Calculated properties

| Formula | Space group | Case | Method | Remark | Result | measured |
|---|---|---|---|---|---|---|
| Al1 Na1 S1 Se2 Si1 Te1 | P1 | - | r2SCAN+rVV10 | - | V/N 27 A^3/atom | - |
| F1 H1 Hg1 S1 | P2₁/m | - | HSE06+D3 | - | V/N 19 A^3/atom | - |
| Au1 Hf3 N2(101̄2) | P6₃/mmc | - | r2SCAN | - | work function φ 3.5 eV | - |
| B1 Cs4 Ga3 Te8 | Cc | - | r2SCAN+rVV10 | - | G-modulus 10 GPa; Young's modulus of elasticity 25 GPa | - |
| Cs1 F4 Gd1 | P2₁/m | - | r2SCAN | - | compression modulus 27 GPa | - |
| Ge2 Ni1 O6 | P4₂/mnm | - | r2SCAN+rVV10 | - | compression modulus 258 GPa | - |
| B4 N3 Sc3 Ti2(101̄6) | P6₃mc | - | r2SCAN | - | surface energy 2.7 J/m2 | - |
| rock-salt BaS | Fm-3m | - | r2SCAN | - | compression modulus 45 GPa | bulk modulus 55.1 GPa (high-pressure X-ray diffraction) |
| Sr4YO4N | I4/m | - | r2SCAN | - | G-modulus 66 GPa; Young's modulus of elasticity 163 GPa | - |
| ZnGa2SiAs4 | P-42m | - | r2SCAN+rVV10 | - | net spin moment 0.0 Bohr magnetons per atom | - |
| Ga2 Ir5 Li2 Mg2 Nb5 Zn4 | Imm2 | - | HSE06 | - | calculated direct gap E_g^dir 1.43 eV; calculated band-gap energy (incl. SOC) 1.11 eV | - |
| Ag2BiBrF4 | C2/m | - | HSE06 | - | net spin moment 0.0 Bohr magnetons per atom | - |
| Mo26Sn | Im-3m | - | r2SCAN | - | E_form 0.0 eV/atom | - |
| C1 F5 N1 S2(101̄) | P1̄ | - | r2SCAN+rVV10 | - | surface energy 0.1 J/m2 | - |
| B1 Bi1 O5 Ra1 | P6̄2c | - | DD-RSH-CAM with spin-orbit coupling | - | calculated E_gap 4.9 eV | - |
| As1 Ge8 Sb2 Te5 Zr8 | P4mm | - | r2SCAN | - | net spin moment 0.0 Bohr magnetons per atom | - |
| Ge2 Na2 Se5 | Cmcm | - | r2SCAN+rVV10 | - | compression modulus 21 GPa | - |
| stannite Cu2ZnGeSe4 | I-42m | (001) surface | the study of adsorption in HSE06+D4 (starting from r2SCAN's structures) | - | adsorption energy ΔE_S calculated with HSE06+D4 1.04 eV | - |
| Se1 Sr2 Te1 | R3̄m | - | r2SCAN+rVV10 | - | V/N 34 A^3/atom | - |
| Pt3AsSe5 | P31m | - | r2SCAN | - | mass density 9.44 g cm⁻³; decomposition energy (negative if stable) 59 meV per atom; atomisation energy per atom 4.03 eV/atom; density of states at the Fermi energy 0.19 per eV per atom | - |
| Ge2 Pt3 | Pnma | - | r2SCAN | - | calculated E_gap 0.0 eV | - |
| C1 Ca1 Ir2(001) | P4/mmm | - | r2SCAN | - | surface energy 1.2 J/m2 | - |
| As4 Be1 Ge2 Zn1(110) | I4̄ | - | r2SCAN | perhaps lowered by a distortion | surface energy 0.9 J/m2 | - |
| Ni1 Pt1 Si3 | P3̄m1 | - | r2SCAN | - | V/N 14 A^3/atom | - |
| Ba2 Bi1 O6 Sc1 | Fm3̄m | - | PBEsol | - | calculated E_gap 1.9 eV | - |
| O7 Pm2 Sn2 | Fd3̄m | - | r2SCAN+rVV10 | - | E_form -2.9 eV/atom | - |
| F5 In1 Mg1 | C2/c | - | r2SCAN | - | V/N 13 A^3/atom | - |
| Cd3 Mg7 O10 | P4/mmm | - | r2SCAN | - | G-modulus 84 GPa; Young's modulus of elasticity 212 GPa | - |
| In1 Nd1 O3 | R3c | - | r2SCAN | - | V/N 14 A^3/atom | - |
| Hg7 Mg8 S8 Se8 Tc1 | R3m | - | r2SCAN+rVV10 | - | calculated E_gap 0.2 eV | - |
| As6 Bi1 Cu23 Ga1 P1 S32 | Cm | - | r2SCANh | - | calculated E_gap 0.5 eV | - |
| Bi2 Ca4 O9 | P3̄c1 | - | r2SCAN, without spin-orbit coupling, over all directions | - | conduction-band effective mass 0.54 m_0 | - |